| Formula | Symmetry | Functional | Volume [Å³ per atom] | experimental value |
|---|---|---|---|---|
| AlCu | P1̄, triclinic | PBEsol | 13.7 | AlCu (C2/m): volume = 14.03 Å³/atom (diffraction) |